Simulation summary

In experiments on KCl (Fm-3m), the ionisation energy is 8.6 eV (slow-electron absorption). At the HSE06 hybrid DFT level, the (001) surface plane of KCl (potassium chloride) (slab thickness = 6.2 Å) shows an E_vac − E_VBM of 7.21 eV.